Calculated properties

Calculations on MoMnFeZn (space group F-43m, no. 216) (-1.5% biaxial strain parallel to (001)) with MS2 (remark: doubtful) yield an average volume per atom of 13.3 Å³/atom.

With rVV10, we obtain for C14H16Cu2N8S4 (space group P-1, no. 2) (at 0.5 gigapascals) an average volume per atom of 10.6 Å³/atom. In experiments on C14H16Cu2N8S4 (P-1) at ambient pressure, the volume is 11.05 Å³/atom (100 K, diffraction).

Calculations on CsNaHgBi (space group R3m, no. 160) with r2SCAN+D4 yield an average volume per atom of 40.5 Å³/atom.

Calculations on CoAuCu2In8 (space group I4/mmm, no. 139) with MS-PBEl yield an average volume per atom of 21.1 Å³/atom.

Calculations on NbMo8 (space group I4/mmm, no. 139) (-0.5% biaxial strain parallel to (001)) with DFT (r2SCAN) yield an average volume per atom of 15.8 Å³/atom.

Calculations on CuPtNi2Al2 (space group Amm2, no. 38) with PET-OMat-S (machine-learned potential) yield an average volume per atom of 12.8 Å³/atom.

With DFT (PBEsol), we obtain for Nb6C3N (space group R3, no. 146) an average volume per atom of 12.6 Å³/atom.

Calculations on Co2Pd2Ni3 (space group Cm, no. 8) with EAM (force field) yield an average volume per atom of 12.3 Å³/atom.

Calculations on LaNiPd3In (space group R3m, no. 160) with DFT (PBEsol) yield an average volume per atom of 17.5 Å³/atom.

With DFT (PBEsol), we obtain for Tl2CdGeS4 (space group I-42m, no. 121) an average volume per atom of 24.0 Å³/atom.

Calculations on TiNb11 (space group Immm) (at 8 GPa) with DFT (r2SCAN) yield an average volume per atom of 17.1 Å³/atom.

Calculations on ZrVMoGa4 (space group I-4m2) with hybrid DFT (HSE06) yield an average volume per atom of 15.6 Å³/atom.

With DFT-LDA, we obtain for MgCd5S2Te4 (space group P3m1, no. 156) an average volume per atom of 29.3 Å³/atom.

Calculations on ordered Ge0.9Sn0.1 (space group I-4, no. 82) (+0.8% biaxial strain parallel to (001)) with optPBE-vdW yield an average volume per atom of 25.5 Å³/atom.

Calculations on WTiSn2Se8 (space group C2/m, no. 12) with PET-OMat-S (machine-learned potential) yield an average volume per atom of 26.6 Å³/atom.

Calculations on Ca2Au2AsSb (space group P3m1, no. 156) (+2% biaxial strain parallel to (0001)) with DFT (PBEsol) yield an average volume per atom of 22.9 Å³/atom.

With r2SCAN+D3(BJ), we obtain for SiBr4 (space group I-43m, no. 217) (at 2 gigapascals) an average volume per atom of 32.2 Å³/atom. In the lab, SiBr4 (P21/c) at ambient pressure shows a volume of 33.91 Å³/atom (147 K, diffraction).

With DFT (PBEsol), we obtain for LuFe2CoC (space group P4/mmm) an average volume per atom of 11.3 Å³/atom.

Calculations on SnSe (space group I4/mmm, no. 139) with DFT-LDA yield an average volume per atom of 26.5 Å³/atom. Experimentally, SnSe (Fm-3m) has a volume of 27.27 Å³/atom (diffraction).

With PET-OMat-S (machine-learned potential), we obtain for Ir3Fe3Pd (space group Cmcm, no. 63) an average volume per atom of 13.6 Å³/atom.

Calculations on CdHfF6 (space group Fm-3m, no. 225) with DFT (r2SCAN) yield an average volume per atom of 18.7 Å³/atom.

Calculations on CH4 (space group I-43m, no. 217) with vdW-DF yield an average volume per atom of 10.6 Å³/atom.

With SevenNet-l3i5 (machine-learned potential), we obtain for Ta4Ru2NiAl9 (space group P4mm, no. 99) (-1.5% biaxial strain parallel to (001)) an average volume per atom of 15.2 Å³/atom.

With DFT (r2SCAN), we obtain for Fr2CuCl5 (space group P4/mmm, no. 123) an average volume per atom of 34.3 Å³/atom.

With DFT (PBEsol), we obtain for chalcopyrite ZnSnAs2 (uniaxial strain ∥ [110]: +0.8%) an average volume per atom of 25.2 Å³/atom. Measurements on unstrained ZnSnAs2 (I-42d) find a volume of 25.04 Å³/atom (diffraction).

Calculations on CI3F (space group Pnma, no. 62) (at 4.5 gigapascals) with MACE-MPA-0+D3(BJ) (machine-learned potential) yield an average volume per atom of 26.0 Å³/atom.

With DFT (PBEsol), we obtain for Y3PdLi2 (space group P4/mmm, no. 123) an average volume per atom of 23.3 Å³/atom.

Calculations on Tl2ZnS2 (space group Ibam, no. 72) with PET-OMAD-S (machine-learned potential) yield an average volume per atom of 25.2 Å³/atom.

Calculations on Ga4Al3N2As5 (space group Imm2) with DFT (PBEsol) yield an average volume per atom of 18.8 Å³/atom.

Calculations on Ti2Mo3 (space group R-3m, no. 166) with DFT-LDA yield an average volume per atom of 15.0 Å³/atom.

Calculations on In2O3 (space group C2/m, no. 12) (at 4 gigapascals) with DFT (r2SCAN) yield an average volume per atom of 12.1 Å³/atom. In the lab, In2O3 (R-3c) at ambient pressure shows a volume of 12.61 Å³/atom (diffraction).

With BLYP, we obtain for KCN (space group R3m) an average volume per atom of 21.1 Å³/atom.